* Li5AuCu4 (Cmmm): r2SCAN formation energy -0.1 eV per atom
* RbNaAuBi (Ama2): r²SCAN+D4 formation energy -0.4 eV per atom
* ordered Sn₀.₃Si₀.₇ (I4̄m2): r2SCAN formation energy 0.1 eV per atom
* Na₂In₃Br₅ (C2/m): BLYP formation energy -1.4 eV per atom
* PtNi₃Ge₂Si₂ (Amm2): PBEsol formation energy -0.4 eV per atom
* RbBeSb (P6̄m2): LDA formation energy -0.2 eV per atom
* CsFeF₆ (R3̄m): LDA formation energy -2.3 eV per atom
* TiAlSi (P-62m): r2SCAN formation energy -0.5 eV per atom
* YTa₂Rh₃ (P4/mmm): LDA formation energy -0.5 eV per atom
* ordered LiSnBr₀.₅Cl₂.₅ (P1): r²SCAN+rVV10 formation energy -1.5 eV per atom
* NaIO3 (Pmn21): MACE-MPA-0 (machine-learned potential) (remark: doubtful: it relaxed to a cell whose proportions differ from the given one's by over 8%) formation energy -1.1 eV per atom; vs observed: NaIO3 (Pnma): formation enthalpy = -481.8 kJ/mol (298.15 K, National Bureau of Standards evaluation of thermochemical measurements)
* ordered Hf₀.₅Zr₀.₅Al (Amm2): HSE06 (remark: doubtful: it includes the strain energy of another functional's geometry) formation energy -0.5 eV per atom
* KVBr5Cl (Imm2): HSE06 formation energy -1.1 eV per atom
* Ti3Bi (Pm-3n): SCAN+rVV10 formation energy -0.2 eV per atom
* InB₃Sb₂As₂ (Amm2): AM05 formation energy 0.4 eV per atom
* Y₂Co₂Ga (Immm): SevenNet-0 (machine-learned potential) formation energy -0.4 eV per atom